Calculated properties

1. rock-salt TmTe [Fm3̄m, No. 225], 4f electrons treated as valence: PBE+U isotropic modulus of rigidity 25.3 GPa, E_iso 61.8 GPa, Poisson coefficient ν in the isotropic approximation 0.219, elastic modulus C11 89.6 GPa, elastic modulus C12 10.2 GPa, elastic modulus C13 10.2 GPa; vs experiment: C11 102 GPa, C12 6 GPa
2. antifluorite Mg2Ge [Fm-3m]: r2SCANh isotropic modulus of rigidity 51.0 GPa, E_iso 118 GPa, Poisson coefficient ν in the isotropic approximation 0.156, elastic modulus C11 127 GPa, elastic modulus C12 22.0 GPa, elastic modulus C13 22.0 GPa; vs experiment: shear modulus 46.9 GPa (single crystal, isotropic average of measured single-crystal elastic constants), C11 117.9 GPa, C12 23 GPa (sound velocities)
3. InP: PBE isotropic modulus of rigidity 31.2 GPa, E_iso 79.7 GPa, Poisson coefficient ν in the isotropic approximation 0.277, elastic modulus C11 86.8 GPa, elastic modulus C12 45.8 GPa, elastic modulus C13 45.8 GPa; vs experiment: shear modulus 34 GPa, Young's modulus 89 GPa, Poisson's ratio 0.36, C11 102.2 GPa (zinc blende, 300 K), C12 57.6 GPa (cubic ZnS structure)
4. chalcopyrite SnCdAs₂: BLYP isotropic modulus of rigidity 21.6 GPa, E_iso 54.6 GPa, Poisson coefficient ν in the isotropic approximation 0.265, elastic modulus C11 58.1 GPa, elastic modulus C12 28.9 GPa, elastic modulus C13 29.3 GPa; vs experiment: Young's modulus 75.3 GPa
5. dimorphite (As₄S₃): rVV10 isotropic modulus of rigidity 6.12 GPa, E_iso 16.1 GPa, Poisson coefficient ν in the isotropic approximation 0.315, elastic modulus C11 23.0 GPa, elastic modulus C12 11.4 GPa, elastic modulus C13 11.6 GPa
6. C-type Sc₂O₃: PBE isotropic modulus of rigidity 80.0 GPa, E_iso 207 GPa, Poisson coefficient ν in the isotropic approximation 0.293, elastic modulus C11 266 GPa, elastic modulus C12 118 GPa, elastic modulus C13 118 GPa; vs experiment: shear modulus 90.5 GPa (on a polycrystal), Young's modulus 228 GPa (polycrystal, 99.8% dense, ultrasonic pulse-echo), Poisson's ratio 0.288 (polycrystal, 99.8% dense, ultrasonic pulse-echo)
7. Na3Li(SO4)2·6H2O [R3c]: RPBE isotropic modulus of rigidity 11.5 GPa, E_iso 29.4 GPa, Poisson coefficient ν in the isotropic approximation 0.282, elastic modulus C11 38.5 GPa, elastic modulus C12 16.7 GPa, elastic modulus C13 12.3 GPa
8. rutile FeF2 [P42/mnm]: rev-vdW-DF2 isotropic modulus of rigidity 31.4 GPa, E_iso 85.5 GPa, Poisson coefficient ν in the isotropic approximation 0.360, elastic modulus C11 115 GPa, elastic modulus C12 92.5 GPa, elastic modulus C13 85.6 GPa; vs experiment: C11 121.1 GPa (298 K), C12 98.72 GPa (1.5 K), C13 93.04 GPa (1.5 K)